DFT results

Calculations on 3R-MoS2 (space group R3m) (under 1 GPa pressure) with GW (G0W0 from PBEsol) yield a calculated electronic band gap of 1.04 eV. Calculations on monoclinic W2Mo2Se3Te5 (space group Pm) ([010] axis strained uniaxially by +1.5%) with rev-vdW-DF2 yield a calculated electronic band gap of 0.00 eV. With DFT-r2SCAN, we obtain for orthorhombic Ge2ZrTiO6 (space group Pmm2) (under 12 GPa pressure) a calculated electronic band gap of 1.69 eV. With DFT (LDA), we obtain for MoSTe (space group P-3m1) a calculated electronic band gap of 0.00 eV. With r2SCAN+rVV10, we obtain for orthorhombic PtNiCu2Al4 (space group Pmmm) ((001) in-plane biaxial strain of -2%) a calculated electronic band gap of 0.00 eV. Calculations on TaTiCN (space group P4/mmm) with DFT (LDA) yield a calculated electronic band gap of 0.00 eV. With GLLB-SC, we obtain for α-quartz SiO2 (space group P3221) (at 20 GPa) a calculated electronic band gap of 10.36 eV. When SiO2 (hexagonal, P3121) at ambient pressure is measured, the band gap is 8.9 eV (direct). With PBE+D3(BJ), we obtain for Na3As-type Na3Sb ((0001) in-plane biaxial strain of -0.75%) a calculated electronic band gap of 0.58 eV. In the lab, Na3Sb (hexagonal, Na3As type, P63/mmc) shows a band gap of 1.1 eV (n-type). With BLYP, we obtain for rhombohedral TaCr4C5 (space group R-3m) (without spin polarization) a calculated electronic band gap of 0.00 eV. Calculations on tetragonal BaLaInO4 (space group I4mm) with DFT-r2SCAN yield a calculated electronic band gap of 3.16 eV. Calculations on tetragonal BaO2 with PBE0@PBE yield a calculated electronic band gap of 4.66 eV. Calculations on monoclinic Rb4Pd3Ni3S8 (space group C2) ((001) in-plane biaxial strain of -1%) with DFT-HSE06 yield a calculated electronic band gap of 2.26 eV. With vdW-DF-cx, we obtain for orthorhombic TaWMo2Se8 (space group Pmm2) ((010) in-plane biaxial strain of +1.5%) a calculated electronic band gap of 0.00 eV. Calculations on tetragonal TiVCu3In3 (space group P4mm) with MS2 yield a calculated electronic band gap of 0.00 eV. With WC, we obtain for omega-phase Ti ([11-20] axis strained uniaxially by +1%) a calculated electronic band gap of 0.00 eV. Experiment gives unstrained Ti (P63/mmc) a band gap of 0 eV (a metal, no gap). With DFT-PBE, we obtain for cubic KMo2O4 (space group Fd-3m) (remark: not the ground state) a calculated electronic band gap of 0.00 eV. Calculations on orthorhombic In2GaAsSb2 (space group Imm2) ((010) in-plane biaxial strain of +3.6%) with DFT-HSE06 yield a calculated electronic band gap of 0.00 eV. Calculations on orthorhombic CsYCdSe3 (space group Cmcm) with HSE06@PBE yield a calculated electronic band gap of 2.95 eV. When CsYCdSe3 (Cmcm) is measured, the optical gap is 2.54 eV (for light along the 11.1 Å axis, at an unstated temperature, by optical absorption, on a single crystal). Calculations on SrCaPI (space group Pmm2) (at 3 GPa) with DFT-HSE06 yield a calculated electronic band gap of 1.60 eV. With PW91, we obtain for a 2D sheet of ordered W0.5Mo0.5Se2 a calculated electronic band gap of 1.56 eV. Calculations on 2H-Si0.5Ge0.5 with PBE0 yield a calculated electronic band gap of 1.61 eV. Measurements on Si0.5Ge0.5 (alloy, amorphous) find an optical gap of 1.43 eV (film, hydrogenated a-Si,Ge:H, about 50 at.% Ge, magnetron sputtered, Tauc plot). With DFT-PBEsol, we obtain for MnPdF4 (space group Cmmm) a calculated electronic band gap of 0.00 eV. With PBE0, we obtain for α-Sr3P2O8 (space group R-3m) a calculated electronic band gap of 8.28 eV. With HSE06@PBE, we obtain for wurtzite ZnS (space group P6_3mc) ([0001] axis strained uniaxially by +1.5%) a calculated electronic band gap of 3.36 eV. Measurements on unstrained ZnS (2H, P63mc) find a band gap of 3.91 eV (2 K, gap at Gamma). Calculations on tetragonal Cs2LiSbBr6 (space group P4/mmm) with revTPSS (remark: doubtful: so small a gap may close between the k-points) yield a calculated electronic band gap of 0.03 eV. Calculations on orthorhombic TiCu (space group Amm2) ([100] axis strained uniaxially by -1%) with revTPSS yield a calculated electronic band gap of 0.00 eV. With HSE06@PBE, we obtain for Al6Sb5As (space group Pm) a calculated electronic band gap of 1.35 eV. With HSE06@PBE, we obtain for a 2D sheet of ordered ZrS1.25Se0.75 a calculated electronic band gap of 1.57 eV. With HSE06@PBE, we obtain for trigonal ordered WS1.75Se0.25 (space group P3m1) ([11-20] axis strained uniaxially by -2%) a calculated electronic band gap of 1.34 eV. Calculations on SrAl2ZrO6 (space group Imm2) (at 1.5 GPa) with PBE0@PBE yield a calculated electronic band gap of 6.19 eV. Calculations on orthorhombic Ga3AlP3As (space group Amm2) ([100] axis strained uniaxially by -2.4%) with PBE0@PBE yield a calculated electronic band gap of 2.47 eV. With PBE0, we obtain for monoclinic GeSiN2O (space group Cm) a calculated electronic band gap of 6.09 eV.